AFQMC on the volume (against r²SCAN) gives RbScO2 (space group P6_3/mmc, no. 194) a relative AFQMC correction to the equilibrium volume of -0.8 %.
r²SCAN+U+rVV10 gives delafossite CuFeO2 (space group R-3m) a B0 of 163 GPa. Experiment gives it a bulk modulus of 156 GPa (3-layer polytype, powder, high-pressure XRD to 10 GPa).
r²SCAN+rVV10 gives a (231)-oriented Zr4Ir surface (space group I4/m, no. 87) a work function Φ of 3.71 eV.
r2SCAN predicts that PtSi3P2 (space group P1, no. 1) has a density ρ of 5.51 g/cm^3, an energy above the lowest-energy combination of other phases of -61 meV/atom and an E_coh per atom of 4.87 eV per atom.
HSE06 predicts that LiAlAs2O7 (space group C2) has a computed band-gap energy of 5.63 eV.
PBEsol+DMFT at 600 K, paramagnetic gives Ti2N2F (space group I4/mmm) an effective mass enhancement from dynamical mean-field theory of 1.18, an electronic specific heat coefficient γ per formula unit from dynamical mean-field theory of 6.1 mJ/(mol K²), an instantaneous on-site magnetic moment m_inst (DMFT) of 1.328 μB, a long-time local moment from DMFT of 0.09 μB and a DMFT gap in the paramagnetic phase of 0.0 eV.
r2SCAN predicts that a (001)-oriented HoTiSi surface (space group P4/nmm, no. 129) has a surface energy γ of 0.87 J m⁻².
r2SCAN gives monoclinic ScOF (space group P2_1/c, no. 14) a net spin moment of 0.00 μB per atom.
r2SCAN gives Nb2VC2 (space group R-3m, no. 166) a volume per atom of 12.0 A^3/atom.
r2SCAN gives a (110)-oriented Cu6ZnSi surface (space group Fm-3m, no. 225) a work function Φ of 4.54 eV.
r²SCAN+U gives SrV4O8 (space group C2/m, no. 12) (remark: the magnetic order is undecided) a site magnetic moment (max.) of 1.43 μB, a volume magnetization μ0M of 0.39 T and a lowest energy among non-FM spin configurations, referenced to FM of 0.0 meV per magnetic atom.
r²SCAN+U+rVV10 predicts that FeOBr (space group Pmmn) has an E_form of -1.23 eV per atom.
r²SCAN+rVV10 predicts that HgPtTeO6 (space group P-31c, no. 163) has a net spin moment of 0.00 μB per atom.
r2SCAN predicts that tetragonal scheelite BiVO4 (space group I41/a) has a net spin moment of 0.00 μB per atom.
r²SCAN+rVV10 gives C4N4S3 (space group Pbcn, no. 60) a computed band-gap energy of 2.96 eV.
r²SCAN+U+rVV10 predicts that Cu7Mn11O24 (space group P1, no. 1) has a volume per atom of 10.3 A^3/atom.
HSE06 gives yavapaiite-type BaZr(PO4)2 a computed band-gap energy of 6.21 eV.
r²SCAN+rVV10 gives 1T-CrTe2 a density ρ of 6.54 g/cm^3, an energy above the lowest-energy combination of other phases of 18 meV/atom, an E_coh per atom of 3.28 eV per atom and a density of states at the Fermi energy of 0.43 per eV per atom.
r2SCAN predicts that Zr2Ni3P4 (space group P-4m2, no. 115) has an E_form of -0.94 eV per atom.
r2SCAN predicts that Rb6O2Te (space group P4/mmm, no. 123) has a G-modulus of 5 GPa and a Young's modulus (Y) of 14 GPa.
r2SCAN predicts that Zr4PbC3 (space group R-3m, no. 166) has a G-modulus of 91 GPa and a Young's modulus (Y) of 229 GPa.
r2SCAN gives a (100)-oriented Y3ZnN surface (space group Pnma, no. 62) a surface energy γ of 1.36 J m⁻².
r2SCAN predicts that double perovskite Ba2LuNbO6 has an E_form of -3.41 eV per atom.
HSE06 gives Cu2InAlS4 (space group I-4, no. 82) a computed band-gap energy of 2.07 eV.
r2SCAN gives CaTiAs2 (space group R-3m, no. 166) a G-modulus of 48 GPa and a Young's modulus (Y) of 119 GPa.
r²SCAN, at 300 K with vibrations gives Hf2TaSi2 (space group P4/mbm, no. 127) an equilibrium volume at 300 K (r2SCAN + phonons) of 17.22 A^3/atom.
r2SCAN predicts that Na2CoO3 (space group Cmc2_1, no. 36) has a net spin moment of 0.00 μB per atom.
r2SCAN predicts that MnNi2 (space group I41/amd) has a net magnetization μ₀M with unconstrained spin directions of 0.90 T and an EFM − E_min (minimum over collinear and non-collinear orders) of 5 meV per magnetic atom.
r2SCAN predicts that NiAl3 (space group Pnma, no. 62) has a B0 of 126 GPa.
r2SCAN gives Cs3Mg2H7 (space group I4/mmm) an E_form of -0.31 eV per atom.
HSE06 predicts that double perovskite Ba2YSbO6 (space group Fm-3m) has a HSE06 bulk modulus of 143.8 GPa, a G_HSE06 of 85 GPa and an E (HSE06) of 214 GPa.
r2SCAN predicts that Ca4AsBr5 (space group Cmmm, no. 65) has a density ρ of 3.41 g/cm^3, an energy above the lowest-energy combination of other phases of 20 meV/atom and an E_coh per atom of 3.90 eV per atom.